When BiMnS<sub>3</sub> (space group #12) ((010) biaxial strain, ε = +1.5%) is calculated with rev-vdW-DF2, the calculated energy gap is 0.5 eV.
We ran PBEsol+D3 on BaBrF (space group #129) (at the lattice parameters of BaFCl) and found that its harmonic average of the effective mass of holes over crystal directions is 0.963 m₀.
We ran r²SCAN on hcp Zn (space group P63/mmc) (+2% uniaxial strain along [0001]) and found that its lowest zone-centre optic mode frequency (negative when imaginary) is 73.94 cm⁻¹.
We ran PBE on Ag5SnPbO6 (space group P312) (-1.5% uniaxial strain along [11-20]) and found that its mean density of states in a window of roughly ±0.4 eV centred on E<sub>F</sub> is 0.124 states/eV per atom, its strain energy is 0.788 meV/atom and its tension-positive uniaxial stress is -1.150 GPa.
When cubic PTO (space group #221) is calculated with optB88-vdW, the volume per atom is 13 Å3/atom. In experiments on PbTiO3 (P4mm), the volume is 12.66 Å³/atom (90 K, diffraction).
We ran PBEsol on Bi<sub>2</sub>Cu<sub>4</sub>LiP (space group #123) and found that its calculated energy gap is 0.0 eV.
When CdGeNa<sub>2</sub> (space group #216) is calculated with PBE, the polycrystalline Poisson's ratio ν (Hill average) is 0.300, the aggregate compressional wave velocity V<sub>P</sub> is 3.315 km s⁻¹, the aggregate shear-wave velocity V<sub>S</sub> is 1.772 km s⁻¹ and the Debye temperature from elastic wave velocities is 209.6 K.
We ran PBE on Fe$_{11}$TiEr (space group Imm2) and found that its length of lattice vector a is 4.713 angstrom, its lattice parameter b is 8.384 angstrom and its lattice constant c is 8.489 angstrom.
We ran PBEsol on PtW (space group #129) (remark: without LO-TO splitting) and found that its highest Γ-point phonon frequency is 220 cm⁻¹.
We ran optB88-vdW on ZrNbO4 (space group P-4m2) (+1.5% biaxial strain in the (001) plane) and found that its strain energy is 8.594 meV/atom and its mean in-plane stress σ<sub>∥</sub> (positive = tensile) is 8.186 GPa.
When CuGa<sub>4</sub>Ru (space group #47) ((001) biaxial strain, ε = -0.75%) is calculated with MACE-MPA-0 (machine-learned potential), the volume per atom is 16 Å3/atom.
When GeMo (space group #198) (ε<sub>biax</sub> = +2% in the (001) plane, all other strains zero) is calculated with PBEsol, the mean density of states in a window of roughly ±0.2 eV centred on E<sub>F</sub> is 0.768 states/eV per atom, the strain energy is 17.58 meV/atom and the mean in-plane stress σ<sub>∥</sub> (positive = tensile) is 8.825 GPa.
When otavite (cadmium carbonate) (space group #167) is calculated with PBE, the bulk modulus is 89 GPa. Experiment gives CdCO3 (R-3c) a bulk modulus of 98 GPa (powder, 295 K, X-ray P-V data to 7.3 GPa).
When an ultrathin sheet of tungsten disulfide (+2% in-plane uniaxial strain perpendicular to the shortest lattice vector) is calculated with PBEsol, the ionization energy is 5.7 eV.
When cubic GeTe (space group Fm-3m) is calculated with PET-OMAD-S (machine-learned potential), the volume per atom is 26 Å3/atom. When it is measured, the volume is 27.27 Å³/atom (diffraction).
When ordered HgS<sub>0.5</sub>Te<sub>0.5</sub> (space group #156) is calculated with PBE, the lowest zone-centre optic mode frequency (negative when imaginary) is 15.05 cm⁻¹.